[r2SCAN meta-GGA] dialuminum triselenide (Al2Se3) (Cc, monoclinic): energy of formation = -1.01 eV/atom; vs experiment: formation enthalpy = -566.8 kJ/mol (powder, 298 K, tabulated standard enthalpy of formation)
[r2SCAN meta-GGA] GdAl23GeSi5O48 (Pm, monoclinic): energy of formation = -3.15 eV/atom
[r2SCAN+rVV10] ZnVOF5 (I4mm, tetragonal): energy of formation = -2.77 eV/atom
[HSEsol] La6Zn2O6Te2Se3 (I-4m2, tetragonal): energy of formation = -2.76 eV/atom